Calculated properties

Formula	Symmetry	Method	K0 [GPa]	experimental value
NaCl-type lutetium(III) nitride	-	r2SCAN+rVV10	190	-
HgBe4S5	I-4	r2SCAN+rVV10	90	-
tetragonal ScZr2VN4	I4/mmm, no. 139	r²SCAN	243	-
CuAu	I41/amd	r²SCAN	158	CuAu (alloy, Fm-3m): bulk modulus 163 GPa ((C11+2C12)/3 from measured elastic constants)
tetragonal Sr2Y3O3N2	I4/mmm, no. 139	r2SCAN+rVV10	132	-
orthorhombic Mg3MnCo4Ni	Imma, no. 74	r²SCAN	112	-
triclinic KGeTaO5	P-1, no. 2	r²SCAN	78	-
orthorhombic KNi2AlO6	Cmcm, no. 63	r2SCAN+U	75	-
orthorhombic Zr3Zn2Si3	Pmma, no. 51	r²SCAN	125	-
trigonal Zr2O2N	P-3m1, no. 164	r²SCAN	205	-
Ho4PtAl	F-43m	r²SCAN	71	-
cubic PaCo2Sn	Fm-3m, no. 225	r²SCAN	143	-